{"compound": "perovskite-type rubidium niobate", "space_group": "Amm2", "system": "-1.5% (001) biaxial strain", "method": "PET-OMat-S (machine-learned potential)", "E(ε) − E(0) [meV atom⁻¹]": 5.255, "average in-plane stress (tensile positive) [GPa]": -3.896}
{"compound": "Li2SrTa2O7", "space_group": "I4/mmm", "method": "DFT (PBE)", "average volume per atom [Å³/atom]": 12.2, "measured": "volume 11.83 Å³/atom (diffraction)"}
{"compound": "YSc2GaN4", "space_group": "R3m", "method": "HSE06+D3(BJ)", "computed electronic band gap [eV]": 1.56}
{"compound": "ordered In0.875Al0.125N", "space_group": "Pm", "system": "+1% (001) biaxial strain", "method": "r2SCAN meta-GGA", "cell parameter a [Å]": 6.119, "lattice constant b [Å]": 3.521, "lattice parameter c [Å]": 11.22, "ρ [g/cm3]": 6.479, "average nearest-neighbor distance [Å]": 2.097, "shortest In–neighbor distance in the first coordination shell [Å]": 2.141}
{"compound": "Ca4PSbO", "space_group": "I4mm", "system": "+1.6% (001) biaxial strain", "method": "DFT (PBEsol)", "direction-averaged hole mass m_h (harmonic mean) [m₀]": 0.328, "E(ε) − E(0) [meV atom⁻¹]": 4.658, "average in-plane stress (tensile positive) [GPa]": 1.953}
{"compound": "cubic perovskite barium titanium oxide", "system": "uniaxial strain ∥ [111]: -3.6%", "method": "AM05", "computed electronic band gap [eV]": 1.60, "measured": "unstrained BaTiO3 (Pm-3m): band gap 3.41 eV (thermal gap from high-temperature equilibrium conductivity (above 600 C), conductivity minimum vs PO2)"}
{"compound": "ordered In0.5GaAl0.5O3", "space_group": "R3", "system": "uniaxial strain ∥ [1-100]: -0.75%", "method": "HSE06@PBE", "computed electronic band gap [eV]": 4.62}
{"compound": "cesium lithium vanadium sulfide (Cs2LiVS4)", "space_group": "Fddd", "method": "GLLB-SC", "direction-averaged hole mass m_h (harmonic mean) [m₀]": 2.585}